DFT results

TaN in P63/mmc by DFT (PBEsol) -> formation enthalpy -1.49 eV per atom [measured: TaN (hexagonal): formation enthalpy -251 kJ/mol (298 K)]
Al9HfTaTi in Fmm2, No. 42 by DFT (PBE) -> formation enthalpy -0.37 eV per atom
lithium niobite (LiNbO2) in P-3m1, No. 164 by SevenNet-l3i5 (machine-learned potential) -> formation enthalpy -1.88 eV per atom
HfTiO4 in P21212 by r2SCAN meta-GGA -> formation enthalpy -3.61 eV per atom [measured: HfTiO4 (orthorhombic alpha-PbO2 type, disordered, Pbcn): formation enthalpy -2034 kJ/mol, or -3.513 eV/atom (powder, 298 K, oxide-melt solution calorimetry with tabulated oxide enthalpies)]
AlGa5N6 in Cm, No. 8 by PET-OMAD-S (machine-learned potential) -> formation enthalpy -0.76 eV per atom
OsNbLi2S6 in R3, No. 146 by DFT (PBE) -> formation enthalpy -0.63 eV per atom
AuZr2 in I4/mmm by rev-vdW-DF2 (remark: doubtful: it includes the strain energy of another functional's geometry) -> formation enthalpy -0.44 eV per atom
ordered Si1.5Ge0.5C in Imm2, No. 44 by rev-vdW-DF2 -> formation enthalpy 0.10 eV per atom
LaGe2TaO6 in P4/mmm, No. 123 by DFT (PBE) (remark: doubtful: it includes the strain energy of another functional's geometry) -> formation enthalpy -1.51 eV per atom
LiAgSn in P63/mmc by DFT (PBE) -> formation enthalpy -0.24 eV per atom
ordered Eu2SnSi1.5Ge0.5 in Amm2, No. 38 by PBE+U -> formation enthalpy -0.49 eV per atom
Nb5C2N3 in Immm, No. 71 by DFT (PBE) -> formation enthalpy -0.87 eV per atom
MnTi2CN2 in P3m1, No. 156 by MACE-MPA-0 (machine-learned potential) -> formation enthalpy -1.06 eV per atom
Ti4BNS2 in P-3m1, No. 164 by r2SCAN meta-GGA (remark: doubtful: it includes the strain energy of another functional's geometry) -> formation enthalpy -1.51 eV per atom
ReMoS4 in P-6m2, No. 187 by DFT-LDA (remark: doubtful: it includes the strain energy of another functional's geometry) -> formation enthalpy -0.78 eV per atom
Ti3Co3PbSi2 in P-62m by MACE-MPA-0 (machine-learned potential) -> formation enthalpy -0.48 eV per atom